Simulation summary

According to GW (G0W0@r²SCAN), Mg₆S₅Se (C2/m, no. 12) has a theoretical largest energy gap near the Fermi level of 4.135 eV and a theoretical electronic gap between occupied and empty levels of 4.135 eV. At the HSE level, cobalt incorporated on the zinc sublattice in orthorhombic zinc silicon nitride (sublattice concentration 1/8) shows a theoretical largest energy gap near the Fermi level of 4.412 eV, a theoretical electronic gap between occupied and empty levels of 4.412 eV, a total spin magnetic moment of the cell of 3 μB and a maximum site-projected spin moment of 2.552 μB. According to PBEsol0, silver incorporated on the strontium sublattice in tetragonal perovskite strontium hafnate (sublattice concentration 1/6) has a theoretical largest energy gap near the Fermi level of 4.900 eV and a theoretical electronic gap between occupied and empty levels of 0.000 eV. In the lab, undoped SrHfO3 (cubic perovskite, Pm-3m) shows a band gap of 6.1 eV. At the HSE06+D3(BJ) level, a neutral vacancy on the oxygen sublattice (site 3 of 4) in HBiSe₂O₆ (Cmc2₁, no. 36) (60-atom simulation cell) shows a theoretical largest energy gap near the Fermi level of 3.331 eV and a theoretical electronic gap between occupied and empty levels of 3.331 eV. According to HSE, silicon incorporated on the indium sublattice in Al₅InAs₃Sb₃ (P3m1, no. 156) (sublattice concentration 1/4) has a theoretical largest energy gap near the Fermi level of 0.507 eV and a theoretical electronic gap between occupied and empty levels of 0.000 eV. At the TASK level, B substituting for Ga (site 2 of 2) in γ-GaSe (R3m) (1 in 14) shows a theoretical largest energy gap near the Fermi level of 2.227 eV and a theoretical electronic gap between occupied and empty levels of 2.227 eV. In the lab, undoped GaSe (R3m) shows a band gap of 2.1 eV (Photoluminescence). According to r²SCAN+D3(BJ), iodine incorporated on the tellurium sublattice (next to 2 Mo and 1 W) in Mo₃WSe₅Te₃ (P1, no. 1) (sublattice concentration 1/6) has a theoretical largest energy gap near the Fermi level of 0.458 eV and a theoretical electronic gap between occupied and empty levels of 0.000 eV. According to HSE, Al₃Ga₅P₅As₃ (P1, no. 1) has a theoretical largest energy gap near the Fermi level of 1.193 eV and a theoretical electronic gap between occupied and empty levels of 1.193 eV. At the r²SCAN level, Cr substituting for Ge in chalcopyrite CdGeAs2 (I-42d) (1 in 8) shows a theoretical largest energy gap near the Fermi level of 0.350 eV and a theoretical electronic gap between occupied and empty levels of 0.350 eV. In experiments on undoped CdGeAs2 (I-42d), the band gap is 0.53 eV. At the PBE0-1/3 level, bismuth incorporated on the selenium sublattice in Cd₂MgSSe₂ (Imm2, no. 44) (sublattice concentration 1/10) shows a theoretical largest energy gap near the Fermi level of 2.026 eV, a theoretical electronic gap between occupied and empty levels of 2.026 eV, a total spin magnetic moment of the cell of 1 μB and a maximum site-projected spin moment of 0.306 μB. At the HSE level, gallium incorporated on the silicon sublattice (site 2 of 2) in SiO₂ (silica) (Cc, no. 9) (sublattice concentration 1/16) shows a theoretical largest energy gap near the Fermi level of 6.533 eV, a theoretical electronic gap between occupied and empty levels of 0.364 eV, a total spin magnetic moment of the cell of 1 μB and a maximum site-projected spin moment of 0.259 μB. When undoped SiO2 (amorphous, fused silica) is measured, the band gap is 9.0 eV (298 K). According to TPSSh, nitrogen incorporated on the oxygen sublattice (site 5 of 5) in BiSrAsO₅ (P1̄, no. 2) (sublattice concentration 1/30) has a theoretical largest energy gap near the Fermi level of 2.503 eV, a theoretical electronic gap between occupied and empty levels of 1.636 eV, a total spin magnetic moment of the cell of 1 μB and a maximum site-projected spin moment of 0.475 μB. At the HSE level, Ba2SrPbSe4 (P2/m) shows a theoretical largest energy gap near the Fermi level of 2.854 eV and a theoretical electronic gap between occupied and empty levels of 2.854 eV. According to B3LYP, zinc incorporated on the mercury sublattice in SnHgCu₂Te₄ (I4̄2m, no. 121) (sublattice concentration 1/4) has a theoretical largest energy gap near the Fermi level of 0.607 eV and a theoretical electronic gap between occupied and empty levels of 0.607 eV. At the GGA-PBEsol level, GeSi7 (R3m) shows a theoretical largest energy gap near the Fermi level of 0.415 eV and a theoretical electronic gap between occupied and empty levels of 0.415 eV. According to rev-vdW-DF2, a neutral selenium antisite on the sulfur site in Sr₃SSe₂ (P3̄m1, no. 164) (24-atom simulation cell) has a theoretical largest energy gap near the Fermi level of 2.481 eV and a theoretical electronic gap between occupied and empty levels of 2.481 eV. According to PBE0, arsenic incorporated on the phosphorus sublattice (site 5 of 5) in Ba₂P₇Br (P2₁/m, no. 11) (sublattice concentration 1/28) has a theoretical largest energy gap near the Fermi level of 3.084 eV and a theoretical electronic gap between occupied and empty levels of 3.084 eV. At the HSE level, Cd₂SeTe (Cm, no. 8) shows a theoretical largest energy gap near the Fermi level of 1.138 eV and a theoretical electronic gap between occupied and empty levels of 1.138 eV. According to RS-DDH, AlBAs₂ (P4̄m2, no. 115) has a theoretical largest energy gap near the Fermi level of 1.176 eV and a theoretical electronic gap between occupied and empty levels of 1.176 eV. According to EV93, Sn₂OF₂ (C2/m, no. 12) has a theoretical largest energy gap near the Fermi level of 2.583 eV and a theoretical electronic gap between occupied and empty levels of 2.583 eV. At the HSE06@PBE level, ZnGaAlS4 (I-4) shows a theoretical largest energy gap near the Fermi level of 4.010 eV and a theoretical electronic gap between occupied and empty levels of 4.010 eV. At the r²SCANh level, a neutral vacancy on the oxygen sublattice (next to 1 Mo) in La₂GeMoO₈ (I4̄, no. 82) (24-atom simulation cell) shows a theoretical largest energy gap near the Fermi level of 2.072 eV and a theoretical electronic gap between occupied and empty levels of 1.390 eV. At the LC-ωPBE level, chlorine incorporated on the oxygen sublattice (4-fold site) in TiBaAs₂O₈ (P3̄, no. 147) (sublattice concentration 1/24) (remark: doubtful) shows a theoretical largest energy gap near the Fermi level of 6.675 eV. According to HSE, a neutral Li vacancy (6-fold site) in NaLi4NBr2 (R-3m) (32-atom cell) has a theoretical largest energy gap near the Fermi level of 1.903 eV, a theoretical electronic gap between occupied and empty levels of 0.000 eV, a total spin magnetic moment of the cell of 1 μB and a maximum site-projected spin moment of 0.410 μB. According to RS-DDH, a neutral vacancy on the aluminum sublattice (site 4 of 4) in HfAl₆SrO₁₂ (C2, no. 5) (40-atom simulation cell) (remark: doubtful) has a theoretical largest energy gap near the Fermi level of 2.709 eV. At the HSE level, nitrogen incorporated on the oxygen sublattice (site 2 of 7) in BaCdP₂O₇ (barium cadmium pyrophosphate) (P1̄, no. 2) (sublattice concentration 1/28) shows a theoretical largest energy gap near the Fermi level of 2.580 eV, a theoretical electronic gap between occupied and empty levels of 2.580 eV, a total spin magnetic moment of the cell of 1 μB and a maximum site-projected spin moment of 0.568 μB. At the MS1 level, K₂Te₃ (potassium tritelluride) (Pnma, no. 62) shows a theoretical largest energy gap near the Fermi level of 0.942 eV and a theoretical electronic gap between occupied and empty levels of 0.942 eV. At the HSE06+SOC level, a neutral vacancy on the aluminum sublattice (site 2 of 2) in Al₆GaAs₇ (R3, no. 146) (56-atom simulation cell) shows a theoretical largest energy gap near the Fermi level of 1.056 eV, a total spin magnetic moment of the cell of 2.947 μB, a maximum site-projected spin moment of 0.288 μB and a maximum absolute local orbital moment of 0.006 μB. According to TASK, scheelite-type lutetium orthovanadate has a theoretical largest energy gap near the Fermi level of 3.287 eV and a theoretical electronic gap between occupied and empty levels of 3.287 eV. Measurements on LuVO4 (I41/amd) find a band gap of 3.8 eV (single crystal). At the LDA level, aluminum incorporated on the germanium sublattice in CdGePAs (C2, no. 5) (sublattice concentration 1/10) shows a theoretical largest energy gap near the Fermi level of 0.222 eV and a theoretical electronic gap between occupied and empty levels of 0.000 eV. At the DD-r²SCANH level, MgZnCo4S8 (F-43m) shows a theoretical largest energy gap near the Fermi level of 1.685 eV and a theoretical electronic gap between occupied and empty levels of 1.685 eV. According to HSE, a 2D form of SnZrHfSe₆ (remark: doubtful) has a theoretical largest energy gap near the Fermi level of 0.832 eV.